Simulation summary

1. Ti2NiB2 (space group P4/mbm): DFT-r2SCAN room-temperature resistivity 48 μΩ-cm
2. tetragonal ScPt2Cu (space group I4/mmm, no. 139): vdW-DF3-opt2 formation energy per atom -0.9 eV atom⁻¹
3. rocksalt vanadium monocarbide: HISS DOS near EF (about ±0.4 eV) 0.384 states/eV per atom, maximum zone-centre vibrational frequency of the computational cell 678.7 1/cm
4. monoclinic RbAlTe2 (space group C2/c, no. 15): DFT (LDA) electron effective mass m* 0.69 m_0
5. NaNiO2 (space group P21/c), +3% shear strain between [100] and [010]: PET-OMat-S (machine-learned potential) lowest zone-centre optic mode frequency (negative when imaginary) 127.2 1/cm
6. tetragonal NaAgCdSnS4 (space group I-4, no. 82): DD-r2SCANH+SOC calculated band gap 2.5 eV
7. tetragonal ZnMoPt6 (space group P4/mmm, no. 123): SOGGA average volume per atom 15 Å³/atom
8. trigonal Ba3Au2Zn2As4 (space group P-3m1, no. 164), +1.5% uniaxial deformation along [1-100]: DFT-r2SCAN lowest zone-centre optic mode frequency (negative when imaginary) 34.16 1/cm
9. triclinic HfSnS2Se2 (space group P-1, no. 2): HSE06+D3(BJ) (remark: doubtful) calculated band gap 0.2 eV
10. TiV2C2 (space group R-3m): vdW-DF-cx formation energy per atom -0.7 eV atom⁻¹
11. trigonal Si4CGe3 (space group P3m1, no. 156): HISS calculated band gap 0.0 eV
12. hexagonal GaP (gallium(III) phosphide) (space group P-6m2, no. 187): DFT-r2SCAN average volume per atom 17 Å³/atom; vs experimental value: GaP (F-43m): volume = 20.24 Å³/atom (diffraction)
13. face-centered cubic zinc metal: r2SCAN+D3(BJ) average volume per atom 14 Å³/atom; vs experimental value: Zn (P63/mmc): volume = 15.21 Å³/atom (diffraction)
14. tetragonal Rb2SrSnS4 (space group I-42m, no. 121): PBEsol+D3 average volume per atom 28 Å³/atom
15. orthorhombic Ta2O5 (tantalum(V) oxide) (space group Cmmm, no. 65), under +1.8% shear between [100] and [010]: revPBE0 calculated minimum direct energy gap 5.042 eV; vs experimental value: unstrained Ta2O5 (Amm2): band gap = 4.0 eV (powder, diffuse reflectance)
16. InGa2Sb3 (space group P63mc): DFT-PBEsol average volume per atom 31 Å³/atom
17. rhombohedral Al5N2P2Sb (space group R3m, no. 160): DFT-r2SCAN lattice parameter a 3.598 Å, unit-cell parameter c 46.42 Å, crystal density 3.318 g/cm^3, nearest-neighbor distance averaged over all atoms 2.120 Å, shortest center-to-vertex distance in the Al coordination polyhedron 1.859 Å, maximum first-shell bond length around aluminum 2.355 Å
18. cubic ordered TaGe0.25Sn0.75 (space group P-43m, no. 215): rev-vdW-DF2 (remark: without LO-TO splitting) ω_max(Γ) 234 1/cm
19. hexagonal Nb5CN4 (space group P-6m2, no. 187): vdW-DF-cx DOS near EF (about ±0.2 eV) 0.299 states/eV per atom
20. cubic ScZnNiIn (space group F-43m, no. 216): optPBE-vdW bulk modulus B0 93 GPa
21. L12 Mn3Ge (space group Pm-3m, no. 221), -1% (001) biaxial strain: DFT-HSE06 calculated band gap 0.0 eV; vs experimental value: unstrained Mn3Ge (phase not stated): band gap = 0 eV (a metal, no gap)
22. tetragonal Cs2PbCl2At2 (space group I4/mmm, no. 139): HSE12s average volume per atom 46 Å³/atom
23. trigonal ZrMn2O6 (space group P-31m, no. 162), at 7.5 gigapascals: DFT-r2SCAN (remark: not the ground state) lowest zone-centre optic mode frequency (negative when imaginary) 209.8 1/cm
24. trigonal NbRuMo4 (space group P3m1, no. 156): DFT-PBEsol (remark: without LO-TO splitting) ω_max(Γ) 240 1/cm